Calculated properties

rVV10 run on PbRhTiLi (F4̄3m, #216), on the lattice of LiZrRhPb finished: GH = 23.89 GPa, Hill Young's modulus EH = 64.79 GPa, elastic stiffness coefficient c11 = 98.23 GPa, elastic stiffness coefficient c12 = 63.34 GPa, elastic stiffness coefficient c44 = 29.49 GPa
PBEsol run on Zn₄Pt₅Ni (P4/mmm, #123) finished: GH = 73.93 GPa, Hill Young's modulus EH = 198.6 GPa, elastic stiffness coefficient c11 = 338.4 GPa, elastic stiffness coefficient c12 = 122.8 GPa, elastic stiffness coefficient c13 = 185.0 GPa, elastic stiffness coefficient c33 = 245.1 GPa
r2SCAN run on Sn₂GaAu₂ (Cmc2₁, #36), +1.2% uniaxial strain along [010] finished: mean density of states in a window of roughly ±0.2 eV centred on EF = 0.246 states/eV per atom, E_strain = 0.799 meV per atom, uniaxial normal stress (compression negative) = 0.800 GPa
r2SCAN-L run on PdPtNi6 (P-6m2), spins ferromagnetic finished: mean atomic volume = 12.0 Å^3/atom
rVV10 run on C₅H₄N₂O₂ (P2₁/m, #11), at 2 GPa finished: mean atomic volume = 8.8 Å^3/atom; vs lab value: C5H4N2O2 (P21/m) at ambient pressure: volume 10.17 Å³/atom (293 K, diffraction)
SCAN run on HfNbO4 (I-4m2) finished: mean density of states in a window of roughly ±0.2 eV centred on EF = 0.826 states/eV per atom
PBEsol run on copper hydride (CuH) (P6₃mc, #186), -1.2% biaxial strain in the (0001) plane finished: mean atomic volume = 7.7 Å^3/atom; vs lab value: unstrained CuH (P63mc): volume 8.36 Å³/atom (diffraction)
PBEsol run on carbon diselenide (CSe₂) (Pbcn, #60) (remark: doubtful: it includes the strain energy of another functional's geometry) finished: ΔHf = 0.83 eV per atom
HSE06 run on AlIn₄P₄Sb (Imm2, #44), at 2 GPa finished: threshold energy for strong absorption (10 per micrometer) = 2.650 eV, reflectance (589 nm) = 30.25 %, n at 589 nm = 3.427, n at 193 nm = 1.499, extinction coefficient k at 193 nm = 2.713
PET-OMAD-S (machine-learned potential) run on Al₄Ga₂N₃P₃ (Cm, #8) finished: ΔHf = -0.65 eV per atom
HISS run on AgRu₅Nb₄ (C2/m, #12) finished: mean density of states in a window of roughly ±0.2 eV centred on EF = 0.349 states/eV per atom
r2SCAN run on CoCr₈ (I4/mmm, #139), +2.4% uniaxial strain along [100], other dimensions held (remark: doubtful) finished: mean density of states in a window of roughly ±0.2 eV centred on EF = 0.776 states/eV per atom, spin polarization P close to the Fermi level = 17.42 %, highest spin moment of any atom = 1.737 Bohr magnetons, E_strain = 7.623 meV per atom, uniaxial normal stress (compression negative) = 8.537 GPa
HSE06+D3 run on CHF3 (P63), at 3 GPa finished: cell parameter a = 4.916 Å, c lattice constant = 4.793 Å, crystallographic density Dx = 2.318 g/cc, average nearest-neighbor distance ⟨dNN⟩ = 1.237 Å, mean first-shell distance ⟨R⟩ for the F site = 1.340 Å
PBEsol run on SnMn₂ (P6̄2m, #189), spins alternating (0001) planes finished: mean density of states in a window of roughly ±0.2 eV centred on EF = 0.926 states/eV per atom, spin polarization P close to the Fermi level = 28.13 %, highest spin moment of any atom = 3.168 Bohr magnetons, energy relative to the FM-initialized state = 15.07 meV per Mn atom
BLYP run on NbHf₂CrN₄ (C2/m, #12) finished: net magnetization = 0.26 μB/atom
PBEsol run on FeCo (C2/m, #12), +3% biaxial strain in the (001) plane (remark: doubtful) finished: average nearest-neighbor distance ⟨dNN⟩ = 2.377 Å, shortest center-to-vertex distance in the Co coordination polyhedron = 2.372 Å
PET-OMat-S (machine-learned potential) run on Mn2FeNi2CoAl2 (P-4m2) (remark: without LO-TO splitting) finished: top zone-centre optical mode = 349 cm⁻¹
HSE06 run on Cu₅Mn (Cmmm, #65) finished: mean density of states in a window of roughly ±0.2 eV centred on EF = 0.268 states/eV per atom, spin polarization P close to the Fermi level = -6.38 %, highest spin moment of any atom = 4.378 Bohr magnetons
PBEsol run on Al₂In₄Sb₃As₃ (P4̄m2, #115) finished: GH = 25.24 GPa, Hill Young's modulus EH = 65.23 GPa, elastic stiffness coefficient c11 = 90.51 GPa, elastic stiffness coefficient c12 = 26.30 GPa, elastic stiffness coefficient c13 = 40.66 GPa, elastic stiffness coefficient c33 = 74.59 GPa
r2SCAN run on TiCdK₂O₄ (I4̄, #82), +1.12% shear strain between [001] and [110] (remark: doubtful) finished: reciprocal of the direction-averaged inverse hole effective mass = 6.223 m₀
MACE-MPA-0 (machine-learned potential) run on In₇Te (Fm3̄m, #225), -0.75% uniaxial strain along [110] finished: mean atomic volume = 28.4 Å^3/atom
PBEsol run on Al₃NiAg₂Mo₂ (P4mm, #99) finished: net magnetization = 0.12 μB/atom
r2SCAN run on AlGeSb (P3̄m1, #164) finished: crystallographic density Dx = 4.409 g/cc, average nearest-neighbor distance ⟨dNN⟩ = 2.601 Å, cell parameter a = 4.266 Å, c lattice constant = 10.58 Å, mean distance d_avg of the 4 nearest atoms from the Al site = 2.635 Å
BEEF-vdW run on Pd₂Co₂Fe₃Mn₃ (P4mm, #99) finished: ΔHf = -0.01 eV per atom